r²SCAN run on BaP8 [P-1, No. 2] finished: magnetic moment = 0.0 μB/atom
r²SCAN+rVV10 run on BaIr2In3 [P6/mmm] finished: G = 30 GPa, Young modulus = 81 GPa
G0W0 from r²SCAN, with r²SCAN's spin-orbit correction run on ordered Mg0.5Zn0.5Te [Pmn21, No. 31], light: 450, lifetime: 1, gap: G0W0, bands: semilocal finished: computed absorber band gap in the cell = 2.93 eV
HSE run on LiNb2O5 [P-1, No. 2] finished: computed minimum direct energy gap = 1.40 eV
r²SCAN+rVV10 run on CdSnSbP [I212121, No. 24] finished: formation energy = -0.1 eV per atom
r²SCAN+rVV10 run on chalcopyrite copper aluminum selenide [I-42d, No. 122] finished: mean atomic volume = 21 A^3/atom [experiment: volume = 21.54 Å³/atom (diffraction)]
r²SCAN+U run on Ga4VO8 [C2/m, No. 12] finished: ρ = 5.31 g/cm3, E_compound − E_competing phases = 0 meV/atom
r²SCAN run on Zr3Te4 (201) [Cmmm, No. 65] (remark: perhaps lowered by a distortion) finished: surface energy σ = 0.4 J m⁻²
PBEsol+DMFT at 600 K with no U on the anions and a fixed double counting run on manganese gallium nitride (Mn3GaN) [Pm-3m, No. 221], double counting: fixed, bands: pbesol, kelvin: 600 finished: magnetic-ion contribution to the states at the poorer edge of the DMFT gap (0 if there is no gap or a wide band sets it) = 0.00 %
r²SCAN+rVV10 run on Nd2MoTe4O14 [P-1] finished: ρ = 5.65 g/cm3, E_compound − E_competing phases = 13 meV/atom
r²SCAN run on LiBa2Fe2N3 [C2/c], (101) surface finished: surface energy σ = 0.8 J m⁻²
r²SCAN run on SrPd2In (101) [Pnma, No. 62] finished: WF = 2.6 eV
HSE run on BGSe (BaGa4Se7) [Pc, No. 7] finished: mean atomic volume = 27 A^3/atom [experiment: volume = 26.01 Å³/atom (93 K, diffraction)]
r²SCAN run on PuRhB4 [Cmmm, No. 65] finished: formation energy = -0.6 eV per atom
GGA-PBEsol run on La3SnI3 [I4132, No. 214], compare: elements finished: V0 (PBEsol) = 37.13 A^3/atom, PBEsol formation energy = -1.226 eV per atom
r²SCAN run on KWSbO6 (011) [Ima2, No. 46] finished: surface energy σ = 0.8 J m⁻²